GGA-PBE predicts that zinc-blende boron monophosphide (+1.5% (110) biaxial strain, out-of-plane dimension fixed) has an electron effective mass of 0.32 m₀. As measured, unstrained BP (zincblende, F-43m) has an electron mass of 0.67 m_e (300 K). GGA-PBEsol predicts that zinc monoselenide (pressure: 2 GPa) has a hole effective mass m$_h$* harmonically averaged over directions of 0.227 m₀. In experiments on ZnSe (F-43m) at ambient pressure, the hole mass is 0.6 m_e (density-of-states). HSE06@PBE gives fluorite cadmium difluoride (Fm$\bar{3}$m) ([001] axis strained uniaxially by -1%) a calculated bandgap of 5.15 eV. Experiment gives unstrained CdF2 (Fm-3m) a band gap of 8.0 eV (approximate value). PET-OMAD-S (machine-learned potential) gives ordered InSb$_{0.25}$As$_{0.75}$ (P$\bar{4}$3m) an arithmetic mean of the Voigt and Reuss shear moduli of 24.66 GPa, a polycrystalline Young's modulus (Hill) of 63.81 GPa, a maximum zone-centre vibrational frequency of the computational cell of 203.7 cm⁻¹, an excess enthalpy over a mechanical mixture of F$\bar{4}$3m InAs and F$\bar{4}$3m InSb of 14.29 meV per atom, a VRH Poisson's ratio of 0.294 and a theoretical Vickers hardness (H$_v$, empirical model) of 3.724 GPa. GGA-PBEsol predicts that Ru2CuAl (Pmm2) has a cell length a of 2.746 Å, a lattice constant b of 4.156 Å, a unit-cell edge length c of 4.598 Å, a mass density of 9.261 g/cm^3 and a mean nearest-neighbour distance of 2.586 Å. DFT-LDA gives sodium indate (R$\bar{3}$m) a mean atomic volume of 12.0 Å³ per atom. r²SCAN gives Mg$_2$Ni$_3$N (R$\bar{3}$m) (remark: without LO-TO splitting) a highest-frequency Γ mode without LO–TO splitting of 432 cm⁻¹. PET-OMAD-S (machine-learned potential) gives AgAl (I41/amd) a bulk modulus of 99 GPa. PET-OMAD-S (machine-learned potential) gives Pb3CdTe4 (R-3m) a bulk modulus of 43 GPa. DFT-LDA gives rock-salt scandium monosulphide (Fm$\bar{3}$m) a mean atomic volume of 16.6 Å³ per atom. In the lab, it shows a volume of 17.23 Å³/atom (diffraction). r²SCAN gives NbVC$_2$ (P$\bar{6}$m2) an electrical resistivity at 300 K of 25.6 uOhm cm. GLLB-SC predicts that beta-cristobalite SiO2 (I-42d) (+0.75% biaxial strain in the (001) plane) has a calculated smallest direct gap of 10.31 eV. Experiment gives unstrained SiO2 (P42/mnm) an optical gap of 8.75 eV (single crystal, 290 K, optical absorption threshold).